Computed values

Task: estimate the r²SCAN result for Ba₄Hf₃S₁₀ (barium hafnium sulfide) [I4/mmm, No. 139].
Answer: volume per atom 26 Å³ per atom

Task: estimate the r²SCAN result for SrAgO₂ (strontium silver oxide) [C2/m, No. 12] (remark: the crystal is unstable).
Answer: O₂ release energy -0.52 eV per molecule

Task: estimate the r²SCAN result for Ca2LaNbO6 [P21].
Answer: volume per atom 14 Å³ per atom

Task: estimate the r²SCAN result for intermetallic Pd₂Sn₃Bi [R3m, No. 160].
Answer: modulus of elasticity in shear 17 GPa and elastic modulus (E) 48 GPa

Task: estimate the r²SCAN result for ordered Rb₀.₅Na₀.₅NO₃ [Cm, No. 8].
Answer: formation energy from the elements -1.0 eV atom⁻¹

Task: estimate the r²SCAN result for intermetallic ZrReTc [Imma, No. 74].
Answer: magnetic moment per atom 0.0 μB per atom

Task: estimate the r2SCAN+rVV10 result for ordered Rb₀.₅K₀.₅BeVO₄ [P-3m1, No. 164].
Answer: bulk elastic modulus 50 GPa

Task: estimate the r2SCAN+rVV10 result for Bi₂HfO₄Se [Pc, No. 7].
Answer: formation energy from the elements -2.1 eV atom⁻¹

Task: estimate the r²SCAN result for Ba2CuScO4 [P4/mmm].
Answer: calculated band-gap energy 2.4 eV

Q: What does r2SCAN+rVV10 give for CsNiI₃ (cesium nickel iodide) [P6₃/mmc, No. 194]?
A: The magnetic moment per atom is 0.0 μB per atom.

Q: What does HSE give for Sc2(CN2)3 [C2/m]?
A: The calculated band-gap energy is 4.0 eV.

As measured, HgCr2O4 (Fd-3m) has a volume of 11.53 Å³/atom (293 K, diffraction).
Task: estimate the r2SCAN+U+rVV10 result for spinel HgCr₂O₄.
Answer: volume per atom 12 Å³ per atom

Task: estimate the r²SCAN result for Ba₂Zn₂Te₃F₂ [I-4m2, No. 119].
Answer: volume per atom 27 Å³ per atom

Task: estimate the r²SCAN result for RbPaF₆ (rubidium protactinium fluoride) [Fm-3m, No. 225].
Answer: crystal density 3.01 g cm⁻³, ΔE vs. competing phases 31 meV per atom and atomization energy per atom 5.38 eV atom⁻¹

Task: estimate the HSE result for Ba3Fe2O7 [Cmcm].
Answer: calculated direct band gap 0.97 eV and crystal density 6.38 g cm⁻³

Q: What does r2SCAN+U give for CrV₅O₆ (chromium vanadium oxide) [P-1, No. 2]?
A: The maximum local moment m_max is 2.96 μB, the magnetization is 0.00 T and the FM stabilisation energy against the most favourable competing order is -310 meV per magnetic atom.

Task: estimate the r²SCAN result for intermetallic LiLuRhPt [F-43m, No. 216].
Answer: volume per atom 16 Å³ per atom

Task: estimate the HSE06+D3 result for ZrGeBr6 [R-3].
Answer: calculated direct band gap 2.63 eV, crystal density 4.64 g cm⁻³ and ΔE vs. competing phases 31 meV per atom

Q: What does GGA-PBE give for VBrCl₂ [C2/m, No. 12]?
A: The crystal density is 2.80 g cm⁻³, the ΔE vs. competing phases is 1 meV per atom, the atomization energy per atom is 3.57 eV atom⁻¹ and the DOS(EF) is 0.65 per eV per atom.

Q: What does DD-RSH-CAM with spin-orbit coupling give for Ba₂SiS₄ [Pnma, No. 62]?
A: The calculated band-gap energy is 4.8 eV.

Task: estimate the r²SCAN result for Li₂ZrBr₄Cl₂ [Cc, No. 9].
Answer: formation energy from the elements -1.8 eV atom⁻¹

Q: What does r2SCAN+rVV10 give for Li₂HfS₃ (lithium hafnium sulfide) [P-3m1, No. 164]?
A: The volume per atom is 20 Å³ per atom.

Task: estimate the HSE result for HfGeO₄ [I4₁/a, No. 88].
Answer: formation energy from the elements -2.7 eV atom⁻¹

Task: estimate the r²SCAN result for ThCl2F2 [C2/m].
Answer: crystal density 5.12 g cm⁻³, ΔE vs. competing phases 33 meV per atom and atomization energy per atom 5.50 eV atom⁻¹

Q: What does GGA-PBE give for TlHg₂F₃ (thallium mercury fluoride) [P4/nmm, No. 129]?
A: The magnetic moment per atom is 0.0 μB per atom.

Task: estimate the r2SCAN+rVV10 result for Zn₄ON₂ [R3m, No. 160].
Answer: magnetic moment per atom 0.0 μB per atom

Q: What does r²SCAN give for Eu₃Ga₂O₇ (europium gallium oxide) [I4/mmm, No. 139]?
A: The calculated band-gap energy is 0.0 eV.

Task: estimate the r²SCAN result for intermetallic NiPt₆Cu [Fm-3m, No. 225].
Answer: magnetic moment per atom 0.2 μB per atom

As measured, VO (Fm-3m) has a volume of 8.74 Å³/atom (diffraction) and a formation enthalpy of -418 kJ/mol, or -2.166 eV/atom (298 K).
Task: estimate the DFT-LDA result for VO [Pmmn] (compare: mixture).
Answer: LDA equilibrium volume 8.57 Å³ per atom, E_f (LDA) -1.952 eV atom⁻¹ and maximum atomic moment m_max within the LDA 1.21 μB

Task: estimate the r²SCAN result for NaMgAlF₆ (sodium magnesium aluminum fluoride) [C2/m, No. 12].
Answer: formation energy from the elements -3.7 eV atom⁻¹

Q: What does r²SCAN give for SrEuZr₂O₆ (strontium europium zirconium oxide) [Pmn2₁, No. 31] (remark: the magnetic order is undecided)?
A: The maximum local moment m_max is 6.68 μB, the magnetization is 0.59 T and the FM stabilisation energy against the most favourable competing order is 0.0 meV per magnetic atom.

Task: estimate the r²SCAN result for Zr₃Os₃AlSi₂ (zirconium osmium aluminum silicide) [P-62m, No. 189].
Answer: formation energy from the elements -0.8 eV atom⁻¹